DFT results

When Ti3Zn2Ga in Cmmm is calculated with r²SCAN, the atomic volume is 15 Å^3/atom. We ran r²SCAN0 on Sc3InSe6 in R3 and found that its atomic volume is 24 Å^3/atom. When Sb2TeS5 in Cmcm is calculated with HSE06+D3, the atomic volume is 28 Å^3/atom. We ran r²SCAN+rVV10 on sulfuric anhydride in P2_1/c and found that its atomic volume is 13 Å^3/atom. In experiments on it, the volume is 13.78 Å³/atom (diffraction). We ran r²SCAN on rock-salt TaC in Fm-3m and found that its atomic volume is 11 Å^3/atom. Experiment gives TaC (Fm-3m) a volume of 11.04 Å³/atom (diffraction). We ran r²SCAN on Ni6Zn2C in P4/mmm and found that its atomic volume is 11 Å^3/atom. We ran r²SCAN on Ti5Ge2Sb2 in Cmce and found that its atomic volume is 18 Å^3/atom. When LiCa3Ni in P2_1/m is calculated with r²SCAN, the atomic volume is 30 Å^3/atom. When Ag2Ga2Te3S in C2 is calculated with HSEsol, the atomic volume is 27 Å^3/atom. When Hf2CuGe4 in Cmcm is calculated with LDA, the atomic volume is 16 Å^3/atom. In experiments on it, the volume is 16.57 Å³/atom (diffraction). When chalcopyrite AgAlS2 in I-42d is calculated with HSE06, the atomic volume is 21 Å^3/atom. In experiments on it, the volume is 20.80 Å³/atom (diffraction). We ran r²SCAN+U on ZnFeCrO4 spinel in Imma and found that its atomic volume is 11 Å^3/atom.